Simulation summary

## lanthanum nickel phosphide (LaNi2P2) (I4/mmm)
PET-OMat-S (machine-learned potential) results
average volume per atom: 15.6 Å^3/atom
observed: volume 15.47 Å³/atom (diffraction)